formula & symmetry & functional & remark & result & experimental value \\
\hline
CaMnRuP$_2$ & I$\bar{4}$m2, No. 119 & r2SCAN meta-GGA & - & B$_0$ 105 GPa & - \\
NbPt12Al3 & P4/mmm & r2SCAN meta-GGA & - & mean atomic volume 15 A^3/atom & - \\
FeCrN$_2$ & I$\bar{4}$2d, No. 122 & r2SCAN meta-GGA & - & μ_0M_s 0.54 T; degree of spin polarisation at the Fermi energy -100 % & - \\
C15 CePt$_2$ & - & r2SCAN meta-GGA & - & volume scaling exponent of the magnetic moment 0.52; bulk modulus under hydrostatic loading 156 GPa & - \\
ordered Zr$_{0.5}$Ti$_{0.5}$NiGe$_2$ & P4mm, No. 99 & r2SCAN meta-GGA & - & closest Ni–Ge contact distance 2.37 angstrom; closest Ge–Ge contact distance 2.64 angstrom; closest Ti–Ge contact distance 2.73 angstrom; closest Zr–Ge contact distance 2.79 angstrom & - \\
Ba$_2$RhRuO$_6$ & C2/m, No. 12 & r2SCAN shifted to the HSE06 gap & - & calculated absorption onset energy minus bandgap 0.09 eV; photon energy at which the direct absorption coefficient reaches 10 μm⁻¹ 1.97 eV; coefficient of direct absorption for 589 nm light 14 per μm; ideal solar cell efficiency η (thickness L = 0.5 μm, direct absorption) 28.7 % & - \\
La$_4$SnGeN & Cmcm, No. 63 & r2SCAN meta-GGA & - & Bader volume averaged over La sites 25.1 Å^3; Bader volume averaged over Sn sites 46.9 Å^3; Bader volume averaged over Ge sites 41.6 Å^3; Bader volume averaged over N sites 15.4 Å^3 & - \\
CrV2O6 & C2 & r2SCAN+U & - & closest V–O contact distance 1.67 angstrom; closest Cr–O contact distance 1.94 angstrom & - \\
Ca$_2$TiO(PO$_4$)$_2$ & Cc, No. 9 & r2SCAN meta-GGA & - & energy spacing of the two uppermost valence bands 0.00 eV & - \\
Ni$_2$PtZn$_4$ & I4/mmm, No. 139 & r2SCAN meta-GGA & - & magnitude of e²qQ/h at the Zn site 23.8 MHz; highest ν$_{NQR}$(Zn) 6.50 MHz & - \\
CsWO2F3 & Imma & r2SCAN meta-GGA & - & B$_0$ 23 GPa & - \\
Ca$_2$Ru$_3$CuGe$_4$ & P$\bar{4}$m2, No. 115 & r2SCAN meta-GGA & - & magnitude of e²qQ/h at the Cu site 10.1 MHz; highest ν$_{NQR}$(Cu) 5.05 MHz & - \\
C$_5$H$_5$BrCuN$_3$O$_2$ & P2$_1$/c, No. 14 & r2SCAN+rVV10 & - & mean atomic volume 11 A^3/atom & volume 11.58 Å³/atom (100 K, diffraction) \\
Sc$_4$NbRh$_5$ & P4/mmm, No. 123 & r2SCAN meta-GGA & - & mean atomic volume 16 A^3/atom & - \\
TlNiAlF$_6$ & P312, No. 149 & r2SCAN+U shifted to the HSE06 gap & - & refractive index perpendicular to the c axis at 589 nm 1.55; refractive index for 589 nm light polarised parallel to the c-axis 1.54 & - \\
TaPd$_9$Sb$_2$ & P4/mmm, No. 123 & r2SCAN meta-GGA & - & average interband contribution to Im(ε) in the 800–2500 nm range 37 & - \\
RbAsP$_2$O$_8$ & P$\bar{3}$, No. 147 & r2SCAN + spin-orbit coupling & - & hole-band spin splitting 0.00 meV; linear spin-splitting coefficient for holes 0.00 eV Å; conduction-band spin splitting 0.00 meV; conduction-band spin-splitting constant α 0.00 eV Å & - \\
Ca$_6$Au$_5$Sb & Immm, No. 71 & r2SCAN meta-GGA & - & total DOS at the Fermi energy calculated with SOC 0.44 per eV per atom & - \\
NH$_4$CuPO$_4$·H$_2$O & Pmn2$_1$, No. 31 & r2SCAN+rVV10 shifted to the HSE06 gap & - & n$_a$(589 nm) 1.73; refractive index n along [010] at λ = 589 nm 1.62; refractive index for 589 nm light polarised parallel to the c-axis 1.66 & - \\
ZrRu$_3$Ga$_2$ & P4/mmm, No. 123 & r2SCAN meta-GGA & - & worst-axis resistivity scaling figure of merit ρ$_0$ × λ 10.2 ×10⁻¹⁶ Ω m² & - \\
Cs4PrAc3O8 & R-3m & HSE06 hybrid DFT & 4f levels left out & calculated band gap including spin-orbit coupling 3.41 eV & - \\
SbTeSe$_3$ & P2$_1$/m, No. 11 & r2SCAN+rVV10 & - & Te 5p-band center vs. E$_F$ (occupied states) -4.21 eV; 4p orbital population per Se atom (occupied states) 4.4; Se 4p-band center vs. E$_F$ (occupied states) -3.04 eV & - \\
Hf$_3$RhO & Cmcm, No. 63 & r2SCAN meta-GGA & - & B$_0$ 181 GPa & - \\
Cs$_2$HgSnCl$_6$ & Fm$\bar{3}$m, No. 225 & r2SCAN+rVV10 & - & 5p orbital population per Sn atom (occupied states) 1.4; 3p orbital population per Cl atom (occupied states) 5.6; normalized first moment of the occupied Cl 3p projected density of states about the VBM -3.22 eV & - \\
RbFePdF$_6$ & P312, No. 149 & HSE06 hybrid DFT & - & largest absolute integrated magnetization in any Fe atomic sphere 4.13 Bohr magnetons; largest absolute integrated magnetization in any Pd atomic sphere 1.47 Bohr magnetons & - \\
Fr$_2$LiLaBr$_6$ & Fm$\bar{3}$m, No. 225 & r2SCAN+rVV10 & - & closest Li–Br contact distance 2.71 angstrom; closest La–Br contact distance 2.91 angstrom; closest Fr–Br contact distance 3.98 angstrom & - \\
Mg$_2$Pt$_5$Ge & Pbam, No. 55 & HSE06 hybrid DFT & - & calculated band gap including spin-orbit coupling 0.00 eV & - \\
Na2NiIrO4 & P2/m & r2SCAN meta-GGA & - & avg. spin mag. moment per Ni (own + induced) 1.83 Bohr magnetons; avg. spin mag. moment per Ir (own + induced) 0.72 Bohr magnetons & - \\
FeN2Se2 & C2/m & r2SCAN+rVV10 & - & reflectance at 450 nm 34 %; reflectance at 550 nm 26 %; reflectance at 633 nm 36 %; reflectance at 650 nm 37 % & - \\
SrPt$_2$GeSb & P2$_1$/m, No. 11 & r2SCAN meta-GGA & - & calculated band gap including spin-orbit coupling 0.00 eV & - \\
La$_4$Co$_3$RuSi$_4$ & P$\bar{4}$m2, No. 115 & r2SCAN meta-GGA & - & 4d orbital population per Ru atom (occupied states) 7.4; Ru 4d-band center vs. E$_F$ (occupied states) -2.79 eV; 3p orbital population per Si atom (occupied states) 2.9; Si 3p-band center vs. E$_F$ (occupied states) -2.99 eV & - \\
Sc4Cu3Ga & R-3m & r2SCAN meta-GGA & - & mean atomic volume 17 A^3/atom & - \\